Simulation summary

[r²SCAN] Ca₂Ir₂Al (space group C2/c): magnetic moment = 0.00 Bohr magnetons per atom
[DD-RSH-CAM with spin-orbit coupling] cubic SrTiO₃: calculated DD-RSH-CAM minimum direct gap minus fundamental gap = 0.41 eV
[r²SCAN] Mn₃Co₄Sn (space group I4/mmm): largest atomic magnetic moment = 3.37 μB, μ0M = 1.55 T, absolute DOS spin polarization at EF = 82 %, FM stabilisation energy against the most favourable competing order = 111 meV per magnetic atom
[r²SCAN] K₃MnO₄ (space group I4̄2m): largest atomic magnetic moment = 1.47 μB, μ0M = 0.00 T, FM stabilisation energy against the most favourable competing order = -1 meV per magnetic atom
[r²SCAN] Mn₄Fe₈Ge₃Si (space group C2/m): elastic shear modulus = 105 GPa, elastic modulus (E) = 256 GPa
[the study of a defect (r2SCAN+rVV10, against HSE06's band edges)] AgCu₃In₄Te₈ (space group P1), Zn interstitial defect (Znᵢ): energy of formation of the defect with the Fermi energy at the gap centre, in the growth limit that favours it = 2.21 eV, energy to form the interstitial from its elemental reservoir at a mid-gap Fermi level = 1.51 eV
[HSE06] ZnIn₂SnO₆ (space group Ibca), carriers: electrons: minimum eigenvalue of the electron effective mass tensor at the HSE06 level = 0.24 m0, effective mass m* of electrons along the axis of largest mass from the HSE06 hybrid functional = 0.25 m0, assured DOS mass md* for electrons from HSE06 = 0.24 m0, Nv*K* (electrons, HSE06) = 1, assured HSE06 conduction-band complexity factor = 1, smallest vertical energy difference, up to 5 eV, between the electron band and the next band near the conduction band edge in HSE06 = 4.02 eV
[r²SCAN] Zr₂Al₃C₄ (space group P6₃/mmc): resistivity scaling figure of merit ρ0 × λ = 27.2 10⁻¹⁶ Ω m², best-axis ρλ product = 18.4 10⁻¹⁶ Ω m², ρ × λ (worst-case axis) = 835.8 10⁻¹⁶ Ω m², charge-current spin polarization Pj (majority spin positive) = 0.00 %
[r2SCAN+rVV10] SrInBi₂(101) slab (space group P4/mmm): work function Φ = 3.91 eV
[r2SCAN0] MgSnF6 (space group Fm-3m): magnetic moment = 0.00 Bohr magnetons per atom
[r²SCAN] ScNiGe (space group Pnma): elongation of the equilibrium crystal shape = 1.12, degree of flatness of the equilibrium particle shape = 1.12, fraction of the Wulff shape covered by the predominant {hkl} family = 33 %, average surface energy of the equilibrium crystal shape = 1.601 J m⁻², E_form (5 nm NP) = -0.652 eV/atom, sphericity Ψ of the equilibrium particle shape = 0.93
[the study of doping limits (r2SCAN+rVV10, against HSE06's band edges)] NaGeSbTe3 (space group P3m1): n-type Fermi-level pinning position below the conduction band edge = 0.87 eV, p-type doping limit above the VBM = 0.32 eV
[r²SCAN] Cu₂GaAlO₄ (space group P3̄m1): calculated band-gap energy = 1.70 eV [experimental value: CuAl0.5Ga0.5O2 (alloy, R-3m): band gap 2.84 eV (optical absorption)]
[HSE06] InSiS₃ (space group R3̄): E_f = -0.67 eV/atom
[r²SCAN] V₂₀Si₄C₇P (space group Cmm2): B0 = 246 GPa
[r²SCAN] SrCu₂Al₉ (space group I4₁/amd): average formation energy E_f for a vacancy set = 0.45 eV
[r²SCAN] HfMoAl(110) slab (space group Imma): surface energy σ = 2.32 J m⁻²
[r²SCAN] YScSe₃ (space group Pnma): magnetic moment = 0.00 Bohr magnetons per atom
[r²SCAN] Rb₃Sn₄(001) slab (space group Immm) (remark: on (001), nearest to Rb and Sn): r2SCAN H₂O* dissociation barrier = 0.76 eV, r²SCAN barrier height Eb for dissociative chemisorption of gaseous H₂O = 0.19 eV, r2SCAN energy of H₂O fragments coadsorbed on neighboring sites = -0.07 eV, r²SCAN transition state energy for dissociative chemisorption of H₂O = 0.189 eV
[r2SCAN+U] Y₂MnSe₄ (space group Fd3̄m): B0 = 57 GPa
[r2SCAN+rVV10] Nd₇DySe₈ (space group Fm3̄m): elastic shear modulus = 35 GPa, elastic modulus (E) = 92 GPa
[r²SCAN] GdFe₂Si₂ (space group I4/mmm), neutral Fe vacancy (V(Fe)): change in net magnetic moment per vacancy = -2.75 μB
[r²SCAN] Mg₂CdZnS₄ (space group Pmn2₁): B0 = 64 GPa
[r2SCAN+rVV10] BaPo (space group Fm-3m): ρ_calc = 6.29 g/cm3, energy relative to the most stable decomposition products = -279 meV/atom, E_coh = 4.20 eV/atom [experimental value: density 6.3 g/cm³ (halite type)]